First-principles data

Q: What does WC give for Pt2Ga3 (No. 164) (in the Pt2Cu3 lattice)?
A: The density of states within about 0.2 eV of the Fermi level is 0.215 states/eV per atom.

Task: estimate the LDA result for half-Heusler LuNiSb (remark: without LO-TO splitting).
Answer: highest zone-center phonon 203 cm⁻¹

Task: estimate the GGA-PBEsol result for antifluorite Rb2O (No. 225).
Answer: volume 25 Å³ per atom
Measurements on it find a volume of 25.52 Å³/atom (diffraction).

Task: estimate the GGA-PBEsol result for Ti2VC3 (No. 139).
Answer: bulk modulus 285 GPa

Task: estimate the MS2 result for B2 OsSi.
Answer: density of states within about 0.2 eV of the Fermi level 0.128 states/eV per atom

Q: What does MS2 give for CsAu3S2 (No. 164)?
A: The computed smallest direct gap is 2.288 eV.

Q: What does GGA-PBEsol give for ZrO2 (No. 137) (remark: without LO-TO splitting)?
A: The highest zone-center phonon is 641 cm⁻¹.
In the lab, it shows a highest zone-centre phonon of 648 cm⁻¹ (tetragonal, powder, Raman spectroscopy).

Task: estimate the SevenNet-0 (machine-learned potential) result for fluorite CeO2 (remark: without LO-TO splitting).
Answer: highest zone-center phonon 410 cm⁻¹
When it is measured, the highest zone-centre phonon is 462 cm⁻¹ (cubic fluorite, powder, Raman spectroscopy).